Computed values

Experiment gives Ba3Pb5 (Cmcm) a volume of 35.91 Å³/atom (diffraction). Ba$_3$Pb$_5$ (Cmcm) was studied in PET-OMat-S (machine-learned potential), where its mean atomic volume equals 38.1 Å³/atom.
MgZn$_2$F$_6$ (P$\bar{3}$1m) was studied in SevenNet-0 (machine-learned potential), where its mean atomic volume equals 11.7 Å³/atom.
Within r2SCAN+rVV10, SnGeSe3 (P21/c) is found to have a mean atomic volume of 27.5 Å³/atom.
Within SevenNet-l3i5 (machine-learned potential), ordered Ge$_{0.375}$Sn$_{0.625}$ (Fmm2) is found to have a mean atomic volume of 30.8 Å³/atom.
Within SevenNet-l3i5 (machine-learned potential), NbW$_2$Cu$_2$Al$_4$ (C2/m) is found to have a mean atomic volume of 14.9 Å³/atom.
Within DFT (PBEsol), VW$_3$N$_4$ (Imm2) is found to have a mean atomic volume of 9.7 Å³/atom.
Within DFT (PBEsol), AlSbO$_4$ (Pnc2) is found to have a mean atomic volume of 10.2 Å³/atom.
Within DFT (PBEsol), Y$_3$RuAu$_2$ (P4/mmm) is found to have a mean atomic volume of 21.1 Å³/atom.